DFT results

formula & symmetry & system & experimental value & theory & cell volume per atom [Å^3/atom] \\
\hline
rhombohedral AgAuBr2O8 & R3m, rhombohedral & - & - & MACE-MPA-0+D3(BJ) (machine-learned potential) & 26.7 \\
tetragonal HfO8Sn3 & I-42m, tetragonal & - & - & SevenNet-l3i5 (machine-learned potential) & 11.8 \\
tetragonal CuO2Sn & P4mm, tetragonal & - & - & rev-vdW-DF2 & 16.0 \\
Pd2CoNiTi2Si2 & Pm & - & - & DFT (PBE) & 13.8 \\
double perovskite Ba2MgO6W & - & -3% axial strain in the [001] direction & unstrained Ba2MgO6W (Fm-3m): volume 13.35 Å³/atom (diffraction) & DFT (PBE) & 13.5 \\
RbAu3S2 & C2/m & - & - & PET-MAD-S 1.6 (machine-learned potential) & 28.5 \\
HgSn3S4 & R-3m & - & - & DFT (PBE) & 24.1 \\
triclinic HfO8TiZr2 & P1, triclinic & +0.5% (100) biaxial strain & - & SevenNet-l3i5 (machine-learned potential) & 11.8 \\
monoclinic NbO8Ti3 & P2/m, monoclinic & +2% (010) biaxial strain & - & DFT (PBE) & 11.3 \\
cubic BN & F-43m, cubic & - & volume 5.91 Å³/atom (diffraction) & DFT-LDA & 5.7 \\
orthorhombic AlMg & Imma, orthorhombic & - & - & DFT (PBEsol) & 19.0 \\
cubic BaLuNa3Se4 & P-43m, cubic & - & - & PET-MAD-S 1.6 (machine-learned potential) & 33.0 \\
orthorhombic Hf2LaNaO6 & Amm2, orthorhombic & pressure: 6 GPa & - & MACE-MPA-0 (machine-learned potential) & 13.4 \\
orthorhombic Al12Mo2NbTa & Pmmm, orthorhombic & -3.6% axial strain in the [100] direction & - & DFT (PBEsol) & 15.1 \\
cubic NiSb & F-43m, cubic & - & NiSb (P63/mmc): volume 17.28 Å³/atom (diffraction) & DFT (PBE) & 23.2 \\
BaTi2HfO6 & P4/mmm & - & - & DFT (PBEsol) & 11.6 \\